First-principles data

Crystal	Symmetry	System	Functional	Remark	Volume [Å^3/atom]	measured
Sn4SSe3	C2/m	-2.4% uniaxial strain along [001]	MS0	-	26.1	-
Rh2CoPtAl4	R-3m	+1% biaxial strain in the (0001) plane	r2SCAN	doubtful	13.4	-
Nb₃TeCl₇	P3m1	-	r²SCAN+D3(BJ)	-	24.6	-
Si6CSn4Ge	P1	-1% biaxial strain in the (010) plane	PBEsol	-	21.9	-
Hf₅IrGa₂	I4/mmm	-	MACE-MPA-0 (machine-learned potential)	-	19.1	-
Li₂MnZrSe₄	P2/m	antiferromagnetic order between adjacent (010) planes	PBEsol	-	19.5	-
Hf₂TiS₄Se₂	Cm	-	r²SCAN+D3(BJ)	-	22.2	-
rock salt indium monotelluride	-	-	r²SCAN+rVV10	-	29.8	volume = 29.22 Å³/atom (diffraction)
rubidium lead iodide	R-3c	-	r2SCAN	-	48.1	-
CoIr₃	Pm-3m	-2.4% equibiaxial strain in (001)	PBEsol	-	12.8	-
Pt₂PbGa₂	P6₃/mmc	-	PBEsol	-	19.1	-
Ti₃C₂Si MAX phase	-	+3% equibiaxial strain in (10-10)	r2SCAN	-	12.6	unstrained Ti3C2Si (P63/mmc): volume = 11.89 Å³/atom (diffraction)
SrGa₂P₂	P6₃/mmc	-	PET-OMat-S (machine-learned potential)	-	22.9	-
AsP	C2/m	-	PBEsol	-	18.2	-
Al₄SiO₈	C2/m	-1.2% equibiaxial strain in (001)	PET-OMat-S+D3(BJ) (machine-learned potential)	-	9.4	-
CaY2Au2AgIn3	Imm2	-	PBEsol	-	22.4	-